PBE+D3(BJ) predicts that BiSbSeTe2 (R3m) has a volume of 31 Å³ per atom.
r²SCAN+rVV10 predicts that cotunnite-type BaF$_{2}$ has a volume of 18 Å³ per atom. Experimentally, BaF2 (Fm-3m) has a volume of 19.86 Å³/atom (diffraction).
PET-OMat-S (machine-learned potential) gives orthorhombic Na-Au-Pb compound NaAuPb (Fmmm) a volume of 26 Å³ per atom.
SevenNet-0 (machine-learned potential) gives tetragonal Ag$_{2}$PdH$_{4}$ (silver palladium hydride) (I4/mmm) (remark: doubtful: it relaxed to a cell whose proportions differ from the given one's by over 8%) a volume of 11 Å³ per atom.
PET-OMat-S (machine-learned potential) predicts that orthorhombic TaNbN$_{2}$ (tantalum niobium nitride) (Imm2) has a volume of 11 Å³ per atom.
PET-OMat-S (machine-learned potential) gives alpha-cristobalite SiO$_{2}$ (P4$_{1}$2$_{1}$2) a volume of 15 Å³ per atom. When it is measured, the volume is 14.36 Å³/atom (301 K, diffraction).
SevenNet-0 (machine-learned potential) gives La3Y3TaNbO14 (P1) a volume of 14 Å³ per atom.
DFT-PBE predicts that tetragonal CdCaAg$_{4}$N$_{2}$I$_{2}$ (I4/mmm) has a volume of 21 Å³ per atom.
EAM (force field) predicts that Mo has a volume of 16 Å³ per atom. As measured, it has a volume of 15.57 Å³/atom (diffraction).
DFT-r2SCAN gives monoclinic Sc$_{4}$AlInN$_{6}$ (scandium aluminum indium nitride) (C2/m) a volume of 11 Å³ per atom.
GFN1-xTB (tight binding) gives tetragonal SnGe (tin germanide) (I$\bar{4}$m2) a volume of 20 Å³ per atom.
DFT-PBEsol predicts that orthorhombic Pb$_{2}$HfSnO$_{6}$ (lead hafnium tin oxide) (Pmm2) has a volume of 14 Å³ per atom.
MACE-MPA-0 (machine-learned potential) gives orthorhombic Co-Cu-Al compound CoCuAl$_{2}$ (Cmmm) a volume of 15 Å³ per atom.
DFT-PBE predicts that hexagonal CaHgP (calcium mercury phosphide) (P$\bar{6}$2m) has a volume of 23 Å³ per atom.
PET-OMAD-S (machine-learned potential) gives monoclinic Ga$_{2}$Se$_{3}$ a volume of 24 Å³ per atom. As measured, it has a volume of 24.56 Å³/atom (diffraction).
PET-MAD-S 1.6 (machine-learned potential) predicts that cubic Ag$_{4}$Br$_{3}$Cl (P$\bar{4}$3m) has a volume of 30 Å³ per atom.
DFT-PBEsol gives orthorhombic PbCsBr$_{3}$ a volume of 37 Å³ per atom. As measured, it has a volume of 39.66 Å³/atom (293 K, diffraction).
MACE-MPA-0 (machine-learned potential) predicts that tetragonal CdPbSeS (I$\bar{4}$m2) has a volume of 26 Å³ per atom.
DFT-r2SCAN gives rhombohedral InB$_{3}$P$_{2}$Sb$_{2}$ (R3m) a volume of 18 Å³ per atom.
Stillinger-Weber (force field) predicts that Cd2SSe (Pmc21) has a volume of 26 Å³ per atom.
DFT-PBE predicts that rhombohedral Ga$_{2}$In$_{2}$Sb$_{3}$P (R3m) has a volume of 31 Å³ per atom.
optB88-vdW predicts that Mg3HgGe2Se8 (C2) has a volume of 27 Å³ per atom.
PET-OMat-S (machine-learned potential) gives tetragonal NaLiH$_{2}$ (sodium lithium hydride) (P4/mmm) a volume of 11 Å³ per atom.
CHGNet 0.3.0 (machine-learned potential) predicts that Zn2SnGeP4 (I-4) has a volume of 22 Å³ per atom.
MACE-MPA-0 (machine-learned potential) predicts that rhombohedral Ba$_{3}$NaSbO$_{6}$ (R$\bar{3}$c) has a volume of 17 Å³ per atom.
DFT-PBEsol predicts that rhombohedral AgCu$_{3}$O$_{2}$ (silver copper oxide) (R$\bar{3}$m) has a volume of 14 Å³ per atom.
EAM (force field) predicts that Co5Cu (Cm) has a volume of 11 Å³ per atom.
PET-OMat-S (machine-learned potential) predicts that cubic Co-Fe-Al compound Co$_{2}$FeAl (Fm$\bar{3}$m) has a volume of 12 Å³ per atom.
DFT-PBE predicts that MgZnCd8Se10 (Pm) has a volume of 29 Å³ per atom.
PET-OMAD-S (machine-learned potential) gives monoclinic Si$_{3}$Ge (Cc) a volume of 19 Å³ per atom.
rev-vdW-DF2 gives monoclinic SrCsBr$_{2}$Cl (Pm) a volume of 40 Å³ per atom.
rev-vdW-DF2 gives rhombohedral GeSb$_{2}$Te$_{4}$ (R3m) a volume of 31 Å³ per atom.